Calculated properties

Task: estimate the PBEsol result for A15 AuTa3 [Pm-3n].
Answer: V/N 17.4 Å³ per atom
In experiments on it, the volume is 17.78 Å³/atom (diffraction).